DFT results

Crystal & Space group & System & Functional & Remark & Theoretical min. direct gap [eV] & measured \\
\hline
Mg2SnSiN4 & C2 & under biaxial strain of +3.6% in the (001) plane & r2SCAN & - & 2.370 & - \\
SnSiO4 & P21 & - & B3LYP & - & 5.244 & - \\
Al3B5N8 & Pmm2 & pressure: 1 GPa & HSE06@PBE & - & 4.927 & - \\
MgCdZn2O4 & Pm & +3% shear strain between [100] and [010] & PBE0@PBE & - & 3.049 & - \\
Pb2ZrTiO6 & R3m & under biaxial strain of -0.5% in the (0001) plane & HSE03 & - & 4.045 & - \\
Al3SbAs2 & P3m1 & - & B3PW91 & - & 1.884 & - \\
HfSiC2 & P63mc & - & GLLB-SC & - & 2.246 & - \\
CsLuC2O6 & C2/c & at 10 GPa & HSE06@PBE & - & 6.722 & - \\
Pb2ScTe3F & I4mm & pressure: 3 GPa & LDA & - & 0.603 & - \\
In3AlN4 & Pm & +1.5% biaxial strain in the (100) plane & PBE0@PBE & - & 1.951 & - \\
InGa2AlO6 & R3 & - & PBEsol & - & 2.419 & - \\
In2AlSb3 & P3m1 & +2% [11-20] uniaxial strain, lateral dimensions fixed & WC & - & 0.189 & - \\
HgCdSe2 & P3m1 & lattice fixed to that of HgZnSe2 & mBJ & - & 0.906 & - \\
rock-salt CaSe & Fm-3m & +1.12% shear strain between [001] and [110] & B3PW91 & - & 4.445 & unstrained CaSe (NaCl structure, Fm-3m): smallest direct gap = 4.9 eV (2 K, at X) \\
In2GeSiO7 & Cm & under biaxial strain of +1.5% in the (001) plane & HSE06@PBE & - & 4.125 & - \\
moissanite-6H (SiC) & - & - & GW (G₀W₀@PBE) & - & 4.056 & SiC (cubic, F-43m): smallest direct gap = 6.0 eV (300 K) \\
Sr3HfTi2O9 & P4/mmm & - & PBEsol & - & 2.062 & - \\
cinnabar-type HgSe & P3221 & under biaxial strain of -0.5% in the (0001) plane & LDA & - & 0.587 & unstrained HgSe (F-43m): band gap = 0.0 eV (zero-gap material) \\
Sr2ZrTiO6 & Amm2 & - & GW (G₀W₀@PBE) & - & 4.034 & - \\
Sc2Ti2O7 & C2/m & - & vdW-DF2 & - & 3.630 & - \\
Hf2TiSnO8 & Immm & under uniaxial strain of -0.75% in the [010] direction & PBEsol & - & 1.886 & - \\
Al2ScN3 & P3m1 & +4.5% uniaxial strain along [1-100] & HSE03 & - & 4.215 & - \\
delafossite LaCuO2 & R-3m & - & HSE06+D3(BJ) & doubtful: the step to a band edge, which was taken from another method's bands, may not hold here & 4.164 & - \\
ScBa2NbO6 & P4/mmm & +4.5% biaxial strain parallel to (001), zero out-of-plane strain & B3LYP+D3(BJ)-ATM & - & 2.328 & - \\
NaNbCl6 & - & sheet, -3% biaxial strain in its plane & HSE06@PBE & - & 3.953 & - \\
WMoSe4 & P-6m2 & - & GW (G₀W₀@PBE) & - & 1.794 & WMoSe4 (alloy, P63/mmc): smallest direct gap = 1.6 eV (80 K, reflectance) \\
wurtzite GaP & - & under uniaxial strain of +1.5% in the [1-100] direction & PBEsol & - & 1.135 & GaP (P63mc): band gap = 2.19 eV (nanostructure, film, 10 K, photoluminescence excitation) \\
Ga4Te3Se & P3m1 & under biaxial strain of +2.25% in the (0001) plane & HSE06@PBE & doubtful: the gap is so narrow that the bands may be crossed or inverted & 0.109 & - \\
CaAu2ZrS4 & Pc & - & HSE06 & - & 2.141 & - \\
hexagonal La2O3 & P-3m1 & -2% uniaxial strain along [0001] & HSE06@PBE & - & 5.868 & La2O3 (C-form, Ia-3): optical gap = 5.6 eV (film, onset of strong absorption, UV absorption edge) \\
W3MoSe4Te4 & Pm & under uniaxial strain of -1.2% in the [100] direction & LDA & - & 0.929 & - \\
In5GaTe2Se4 & P3m1 & under biaxial strain of +3.6% in the (0001) plane & HSE06@PBE & doubtful: the gap is so narrow that the bands may be crossed or inverted & 0.142 & - \\